First-principles data

At the HSE06, on the structure from r2SCAN+U, of the electrons alone, at long wavelengths level, triclinic Mo2La3O10 in P1 shows an optical anisotropy Δn of 0.109 and a refr. index of 2.099.

At the r²SCAN level, ThNCl in P4/nmm shows a magnetic moment of 0.0 μ_B/atom.

At the r²SCAN level, orthorhombic AlY3O6 in Cmc21 shows a κ-weighted median phonon MFP (r2SCAN, BTE, 300 K) of 41.1 nm and a four-phonon contribution to the total scattering rate of heat-carrying phonons at 300 K (BTE, r2SCAN) of 5.0 %.

At the r2SCAN+rVV10 level, orthorhombic ordered ZnSe0.8S0.2(0 1 0) in Imm2 shows a surface energy γ of 0.6 J/m^2.

At the a photodiode's simulation (drift-diffusion, with HSE06's gap and AMSET on r2SCAN's bands) level, orthorhombic SnAsSe in Pnna shows a bandwidth (BW) as a photodiode of 3.83 GHz, a η × f_3dB of 3.83 GHz, a saturation current density J_sat of 202.1 A/cm² and a QE at 355 nm of 100 %.

At the r2SCAN+rVV10 level, TaBSe in R-3m shows a crystallographic density Dx of 9.97 g cm⁻³, a formation energy ΔEcp relative to the most competing phases of -36 meV atom⁻¹, a cohesion energy of 6.66 eV atom⁻¹ and a density of states at the Fermi energy of 0.16 per eV per atom.

At the r2SCAN+rVV10 level, tetragonal In2Zn5Te8 in I-4m2 shows an atomic volume of 31 Å³ per atom.

According to r²SCAN, monoclinic InRbO in C2/m has an atomic volume of 25 Å³ per atom.

According to strained cells' stresses (r2SCAN+rVV10), orthorhombic Lu2TeS2 in Immm has a longitudinal modulus M passed to AMSET of 95 GPa.

At the r²SCAN level, rhombohedral WY6O12 in R-3 shows a static dielectric constant κ of 23.

According to r2SCAN+U, triclinic Fe10O11 in P-1 has a formation energy of -1.5 eV atom⁻¹.

At the r2SCAN, for the best-conducting or the mean polarisation level, LuFe2Al10 in Cmcm (remark: above a zero of ε1 at 0.30 eV that is too damped to count) shows a lowest plasmon excitation energy (polarization-averaged or polarized along the best-conducting direction) of 17.12 eV.

According to vdW-DF3-opt2, Sr4N2Cl5 in Immm has a magnetic moment of 0.0 μ_B/atom.

According to r²SCAN, tetragonal Ba9Ge4O in I4/m has a crystallographic density Dx of 5.03 g cm⁻³, a formation energy ΔEcp relative to the most competing phases of 31 meV atom⁻¹ and a cohesion energy of 3.54 eV atom⁻¹.

At the r²SCAN level, orthorhombic Th5AsS4 in Immm shows an atomic volume of 24 Å³ per atom.

According to r2SCAN, with independent particles, pyrite-type PdN2 has a film extinction coefficient at 193 nm of 0.72 and a film n at 193 nm of 0.53.

At the HSE06 level, triclinic Mg3Mn5O16B4 in P1 shows a calculated minimum vertical gap between the valence and conduction bands of 1.95 eV.

According to r2SCAN+DMFT at 600 K with a fixed double counting, full-Heusler VCo2Si has a sensitivity of the electrical resistivity to a factor-of-ten decrease in the assumed scattering rate of 50 %.

At the HSE06 level, CdGeO3 ilmenite in R-3 shows a lattice thermal conductivity κa at 300 K (Boltzmann transport, HSE06 hybrid functional) of 9.06 W/m·K, a b-axis lattice thermal conductivity at 300 K (HSE06, phonon BTE) of 9.06 W/m·K, a c-axis lattice thermal conductivity at 300 K from the Boltzmann transport equation with HSE06 of 6.45 W/m·K, a phonon mean free path at 50% cumulative lattice thermal conductivity at 300 K (BTE, HSE06) of 48.9 nm, a Tr(κL)/3 of the isotope-pure crystal at 300 K from the phonon Boltzmann equation with HSE06 of 8.32 W/m·K and a four-phonon scattering rate normalized to the total rate for heat-carrying phonons at 300 K (BTE at the HSE06 level) of 7.7 %.

According to r2SCAN+rVV10, rhombohedral Ga3PSe3(02-21) in R3m (remark: may be polar) has a surface energy γ of 0.7 J/m^2.

At the HSEsol level, Ba3SeO6 in C2/m shows a magnetic moment of 0.0 μ_B/atom.

At the HSE06 level, monoclinic AlInCu2Se2S2 in C2 shows a formation energy of -0.7 eV atom⁻¹.

At the Boltzmann equation in r2SCAN level, spinel Sc2ZnS4 shows a ratio of coherence conductivity κc to total lattice thermal conductivity κL at 300 K (BTE with the r2SCAN functional) of 3.75 %, a max/min LTC anisotropy at 300 K (DFT-r2SCAN + BTE) of 1.00, a lattice thermal conductivity along the least conductive direction at 300 K (r2SCAN) of 9.00 W/m·K, a mean relative spectral width of the phonon modes at 300 K from Boltzmann transport theory at the r²SCAN level of 1.52 % and a r2SCAN BTE lattice thermal conductivity at 300 K, averaged over x, y and z of 9.05 W/m·K.

According to r²SCAN, α-BeH2 in Ibam has a magnetic moment of 0.0 μ_B/atom.

According to r2SCAN+rVV10, hexagonal GaS has a κ_lat along the a axis at 300 K from the phonon Boltzmann equation in r2SCAN of 40.82 W/m·K, a BTE-calculated b-direction phonon thermal conductivity κph at 300 K in r2SCAN of 40.82 W/m·K, a κL,c(300 K) from DFT (r2SCAN) + phonon BTE of 3.07 W/m·K, a κ-weighted median phonon MFP (r2SCAN, BTE, 300 K) of 144.9 nm, an isotropic average of the lattice thermal conductivity tensor at 300 K without isotopic disorder (phonon Boltzmann equation, r2SCAN meta-GGA) of 30.29 W/m·K and a four-phonon contribution to the total scattering rate of heat-carrying phonons at 300 K (BTE, r2SCAN) of 10.7 %. In the lab, it shows a thermal conductivity of 10 W/(m K) (single crystal, in the basal plane, 295 K, steady-state heat flow).

At the r2SCAN+rVV10 level, orthorhombic GeSe2 in Ibam shows a crystallographic density Dx of 4.40 g cm⁻³, a formation energy ΔEcp relative to the most competing phases of 40 meV atom⁻¹ and a cohesion energy of 3.42 eV atom⁻¹. In the lab, GeSe2 (layered, α-GeS2 type, P21/c) shows a density of 4.39 g/cm³. In the lab, GeSe2 (phase not stated) shows a cohesive energy of 3.14 eV per atom (heats of formation).

At the phonons alone in r2SCAN, at 300 K level, Sc2Nb3Si3 in Cmcm (spin-orbit: if heavy) shows a phonon-limited electrical resistivity at 300 K (r2SCAN, including any spin-orbit correction) of 75.91 μΩ·cm and a conduction-electron mean free path at 300 K calculated with r2SCAN plus any correction for spin-orbit interaction of 3.7 nm.

According to PBEsol, tetragonal NiCo4Mn2SiB2 in P4/mbm has a phonon-limited resistivity along the most conductive direction at 300 K of 18.67 μΩ·cm, a mean spin polarisation of the phonon-limited current of 70 %, an absolute value of the average spin polarisation of the phonon-limited current of 70 % and a maximum current spin polarization in any direction (electron–phonon scattering only) of 83 %.

According to r2SCAN+U, orthorhombic Mn2GeO4(1 0 0) in Pnma has a surface energy γ of 0.8 J/m^2.

At the r2SCAN+U level, cubic CoCu2O4 in Fd-3m shows a magnetic moment of 0.1 μ_B/atom.

According to r2SCAN+U, triclinic SnCuF6 in P-1 has an incompressibility of 28 GPa.

According to r2SCAN+rVV10, hexagonal BiAu2La in P63/mmc has a crystallographic density Dx of 12.34 g cm⁻³, a formation energy ΔEcp relative to the most competing phases of 5 meV atom⁻¹, a cohesion energy of 4.35 eV atom⁻¹ and a density of states at the Fermi energy of 0.24 per eV per atom.